Computed values

rhombohedral Ti$_{8}$C$_{5}$ (R-3m, no. 166) / DFT-r2SCAN / magnetic moment: 0.00 μ_B/atom
rhombohedral NaSnCl$_{3}$ (R3m, no. 160) / DFT-HSE06 / calculated direct band gap: 5.09 eV
orthorhombic Li$_{2}$Al (Cmcm, no. 63) / DFT-PBE / ρ$_{calc}$: 1.38 g/cc / formation energy with respect to competing phases: -2 meV/atom / atomization energy per atom: 2.39 eV per atom / Fermi-level density of states: 0.26 per eV per atom
CoH3TeO6 (P63) / r²SCAN+rVV10 / ρ$_{calc}$: 4.66 g/cc / formation energy with respect to competing phases: 43 meV/atom / atomization energy per atom: 3.98 eV per atom
trigonal Zn$_{4}$FeScO$_{7}$ (P3m1, no. 156) / r²SCAN+U / calculated direct band gap: 2.23 eV
triclinic Rb$_{3}$PbSc$_{2}$O$_{4}$ (P1, no. 1) / a learned potential, harmonic, on a structure that the potential relaxed and DFT didn't / lowest zone-center optical phonon frequency (MLIP, imaginary shown as negative): 15 cm⁻¹ / highest Γ-point phonon frequency without LO-TO splitting (machine-learning potential): 593 cm⁻¹ / lowest vibrational wavenumber among modes that double the unit cell (machine-learned force field, negative when imaginary): 5 cm⁻¹ / largest imaginary phonon frequency from a machine-learning potential (given as negative, 0 if none): 0 cm⁻¹ / MLIP maximum phonon frequency: 630 cm⁻¹ / ⟨ω$_{ph}$⟩ (ML potential): 252 cm⁻¹
MnTa3O6 (Immm) / DFT-PBE / volume: 11.9 Å³/atom
rhombohedral Cs$_{2}$AgAlF$_{6}$ (R-3m, no. 166) / DFT-r2SCAN / magnetic moment: 0.00 μ_B/atom
tetragonal AgCa$_{2}$Ta$_{3}$O$_{10}$ (P4/mmm, no. 123) / DFT-PBE / calculated energy band gap: 1.74 eV
monoclinic Cu$_{4}$Mn$_{5}$F$_{18}$ (C2, no. 5) / DFT-r2SCAN / volume: 12.2 Å³/atom
orthorhombic BiSeBr (Pnma, no. 62) / vdW-DF3-opt2 / magnetic moment: 0.00 μ_B/atom
tetragonal Hf$_{2}$NbTe$_{2}$ (I4/mmm, no. 139) / DFT-PBE / magnetic moment: 0.00 μ_B/atom
monoclinic KMgCoH$_{6}$ (C2/m, no. 12) / DFT-PBE / ρ$_{calc}$: 1.72 g/cc / atomization energy per atom: 2.54 eV per atom
hexagonal AuInS$_{2}$ (P6$_{3}$/mmc, no. 194) / DFT-r2SCAN / magnetic moment: 0.00 μ_B/atom
tetragonal LiBa$_{2}$TiN$_{3}$ (P4/nmm, no. 129) / DFT-r2SCAN / volume: 16.5 Å³/atom
tetragonal Sm$_{2}$MoSiO$_{8}$ (I-4m2, no. 119), temperature: 1200 / PET-OMat corrected by r²SCAN, by classical dynamics at 300 K / linear expansion coefficient α at room temperature from MD with a DFT-corrected force field: 4.3 ppm/°C
tetragonal CrNbF$_{6}$ (I4/mmm, no. 139) / DFT-r2SCAN / volume: 17.1 Å³/atom [experiment: volume = 16.22 Å³/atom (293 K, diffraction)]
rhombohedral RaLaCoTiO$_{6}$ (R-3, no. 148) / r²SCAN+U / formation enthalpy: -2.88 eV per atom
orthorhombic BaMgAg (Pnma, no. 62) / DFT-PBE / incompressibility: 25 GPa
alpha-CrF$_{4}$ (P4$_{2}$/mnm, no. 136) / r²SCAN+U / formation enthalpy: -2.60 eV per atom [experiment: formation enthalpy = -1203 kJ/mol (give or take 0.027, at 298 K, from gas-phase and heterogeneous equilibria)]
Na3TiCl6 (Pmma) / DFT-r2SCAN / maximum local magnetic moment: 0.78 μB / magnetisation μ$_{0M}$: 0.05 T / FM stabilisation energy against the most favourable competing order: 0.0 meV per magnetic atom
RbLuS2 (R-3m) / DFT-HSE06 / calculated energy band gap: 3.27 eV [experiment: RbLuS2 (R-3m): band gap = 4.0 eV (doped, band edge in photoluminescence excitation)]
calcite-type FeBO$_{3}$ / r²SCAN+U / formation enthalpy: -2.19 eV per atom
cotunnite-type EuCl$_{2}$ / DFT-r2SCAN / volume: 25.2 Å³/atom
hexagonal Li$_{3}$Ba$_{2}$Ca (P6$_{3}$/mmc, no. 194) / DFT-r2SCAN / magnetic moment: 0.00 μ_B/atom
tetragonal Be$_{3}$P$_{2}$ (P4$_{2}$/nmc, no. 137) / diffusion Monte Carlo on cohesion (with LDA's fixed nodes, against r²SCAN+rVV10) / DMC correction to the cohesive energy: -0.43 eV per atom
EuNbVB6 (P6mm) / DFT-r2SCAN / modulus of rigidity: 208.5 GPa / E: 476 GPa
MnV2O4 (I41/amd), start: HSE06 / DFT (HSE06) / HSE06 band gap before the G0W0 quasiparticle correction: 2.81 eV
tetragonal Nb$_{2}$CoB$_{2}$ (P4/mbm, no. 127) / DFT-r2SCAN / magnetic moment: 0.41 μ_B/atom
rhombohedral Si(CN)F$_{3}$ (R3m, no. 160) / r²SCAN+D4 / volume: 14.5 Å³/atom
MnKO2 (C2/m) / r²SCAN+U / ρ$_{calc}$: 3.99 g/cc / formation energy with respect to competing phases: 25 meV/atom
Na3PO4 (P-421c) / DFT-r2SCAN / ρ$_{calc}$: 2.84 g/cc / formation energy with respect to competing phases: 36 meV/atom / atomization energy per atom: 4.58 eV per atom